MgHgSeTe (Pmm2, #25) by r2SCAN meta-GGA => cell volume per atom 31 A^3/atom
BaCuTiH₆ (F-43m, #216), -1% strain applied along the [111] axis by PET-OMat-S (machine-learned potential) => cell volume per atom 13 A^3/atom
DyCuOSe (P4/nmm, #129), (100) in-plane biaxial strain of -0.75% by MACE-MPA-0 (machine-learned potential) => cell volume per atom 16 A^3/atom
Cu₂HfTe₃ (C2/m, #12), -1.2% strain applied along the [100] axis by r2SCAN meta-GGA => cell volume per atom 25 A^3/atom; vs observed: unstrained Cu2HfTe3 (C2/m): volume 24.42 Å³/atom (diffraction)